Simulation summary

Calculations on triclinic Cd15Be8PdO24 in P1 with DFT (r2SCAN) yield a net magnetic moment μ of 0.00 Bohr magnetons per atom.
With DFT (r2SCAN), we obtain for Sc3Ga5O12 in Ia-3d a mean atomic volume of 10.7 Å³/atom.
With r2SCAN+rVV10, we obtain for rhombohedral Y3AlO6 in R-3 a B0 of 167 GPa.
With DFT (r2SCAN), we obtain for Ti2InC MAX phase an E_form of -0.80 eV per atom.
With DFT (r2SCAN), we obtain for NiSn2 in Pnnm a net magnetic moment μ of 0.00 Bohr magnetons per atom.
Calculations on the (100) surface of Ti8N5 in P-4m2 with DFT (r2SCAN) yield a surface energy per unit area of 1.80 J/m2.
Calculations on Ba3Hf2O7 in I4/mmm with HSE06 with spin-orbit coupling where it matters, over all directions yield an effective mass of electrons of 0.62 m₀.
Experimentally, Bi2Te2Se (R-3m) has a formation enthalpy of -0.2106 eV/atom (powder, 298 K, EMF of concentration cells). With vdW-DF-cx, we obtain for kawazulite (Bi2Te2Se) an E_form of -0.29 eV per atom.
With DFT (r2SCAN), we obtain for a (102)-oriented chalcopyrite cadmium germanium phosphide surface a surface energy per unit area of 0.74 J/m2.
With DFT (r2SCAN), we obtain for tetragonal Y5AuTe4 in I4/m a calculated band gap of 0.00 eV.
With DFT (r2SCAN), we obtain for the V(N)[0] defect in rhombohedral Li3CaMnN3 in R-3 (N-rich) an E_form of 2.88 eV.
Calculations on orthorhombic TbIrSi in Pnma with DFT (r2SCAN) yield an E_form of -1.14 eV per atom.